Experiment gives SnO (P4/nmm) a band gap of 0.7 eV. At the LDA level, tin(II) oxide (SnO) (space group Cmc21, #36) shows a theoretical band gap of 1.15 eV. According to optB88-vdW, TaSi2C2Sn (space group Imm2, #44) has a theoretical band gap of 0.00 eV. At the LDA level, WMo4As4P (space group Cm) (+1.6% biaxial strain in the (001) plane) shows a theoretical band gap of 0.00 eV. At the LDA level, calcium subnitride (Ca2N) (space group R-3m, #166) shows a theoretical band gap of 0.00 eV. Experimentally, unstrained TiSi (Pnma) has a band gap of 0 eV (metallic, no gap). According to PBEsol, titanium monosilicide (TiSi) (space group Cmmm, #65) ((010) plane strained biaxially by +4.5%, remaining dimensions unchanged) has a theoretical band gap of 0.00 eV. According to PBEsol, Hf2Mo2CN3 (space group P-6m2, #187) (under uniaxial strain of +3% in the [11-20] direction) has a theoretical band gap of 0.00 eV. According to PBE, TiPtSi2 (space group Pmn21, #31) (-0.75% (001) biaxial strain) has a theoretical band gap of 0.00 eV. According to LDA, ScY (space group P-6m2) has a theoretical band gap of 0.00 eV. According to PBEsol, BaTaO3 (space group Pm-3m, #221) (-3% (001) biaxial strain) has a theoretical band gap of 0.00 eV. According to HSE03, Hf2TiSiO8 (space group I-4m2, #119) (under uniaxial strain of -1.2% in the [110] direction) has a theoretical band gap of 5.26 eV. According to r2SCAN, SrLaZnTaO6 (space group F-43m, #216) has a theoretical band gap of 3.71 eV. At the LDA level, In3TeSeS (space group Cm, #8) shows a theoretical band gap of 0.36 eV. According to GW (G₀W₀@PBE), K3Li3PAs (space group R3m, #160) (+1.6% (0001) biaxial strain) has a theoretical band gap of 1.69 eV. According to PBEsol, MnRu4 (space group R-3m) (on the lattice of MnFe4) has a theoretical band gap of 0.00 eV. At the PBE0@PBE level, ordered W0.5Mo0.5O3 (space group Amm2, #38) ([010] axis strained by +3%, remaining dimensions unchanged) shows a theoretical band gap of 3.90 eV. At the PBE0@PBE level, a nanosheet of In6Se5S (biaxially strained in plane by +1%) shows a theoretical band gap of 2.72 eV. At the HSE06+D3(BJ) level, TiSiC2 (space group P3m1) (+2% biaxial strain in the (0001) plane, other dimensions held) shows a theoretical band gap of 1.99 eV. According to AM05, LaLuAl2O6 (space group I-42m) (-1.5% biaxial strain in the (001) plane) has a theoretical band gap of 3.64 eV. According to HSE06@PBE, Mg4SSeTe2 (space group Pm, #6) (62% unlike-species pairs, Pm ordering) has a theoretical band gap of 2.95 eV. According to PBEsol, TiTaAl2 (space group Pmmm) (at 6 GPa) has a theoretical band gap of 0.00 eV. When unstrained RbBr (rocksalt, Fm-3m) is measured, the band gap is 7.4 eV. At the r2SCAN level, rock-salt rubidium bromide (+1.5% (110) biaxial strain) shows a theoretical band gap of 4.59 eV. At the r2SCAN level, PbSi3 (space group P2/m, #10) shows a theoretical band gap of 0.00 eV. Experimentally, GeSe (orthorhombic, Pnma) has a band gap of 1.16 eV. At the LDA level, rhombohedral GeSe (space group R3m) shows a theoretical band gap of 0.41 eV. According to LAK, Hf2Zr2WC5 (space group R-3m) has a theoretical band gap of 0.00 eV. At the PBE level, HfVO4 (space group P21/c) shows a theoretical band gap of 0.00 eV. At the GW (G₀W₀@PBE) level, Ti2Pt2AlP (space group R3m, #160) shows a theoretical band gap of 0.91 eV. At the vdW-DF-C09 level, Al3S4 (space group Fd-3m, #227) (sheared by +3.38% between the [001] and [110] axes) shows a theoretical band gap of 0.00 eV. At the PBEsol level, CoPt3GeSi3 (space group Pm, #6) (+1% (010) biaxial strain) shows a theoretical band gap of 0.00 eV. Experiment gives HfS2 (P-3m1) a band gap of 1.96 eV (n-type). According to r2SCAN+D3(BJ)-ATM, CdI2-type hafnium(IV) sulfide (under uniaxial strain of -2% in the [1-100] direction) has a theoretical band gap of 1.30 eV. According to PBE0, yttrium(III) fluoride (YF3) (space group Pm-3m, #221) has a theoretical band gap of 10.07 eV. According to HSE06, Pb4GeSe3Te2 (space group Cm) (on the lattice of Pb4SnSe3Te2) has a theoretical band gap of 0.77 eV. In experiments on NaI (Fm-3m), the band gap is 5.9 eV (300 K, Tl-activated scintillator). At the MS2 level, sodium iodide (NaI) (space group Fm-3m, #225) shows a theoretical band gap of 4.49 eV.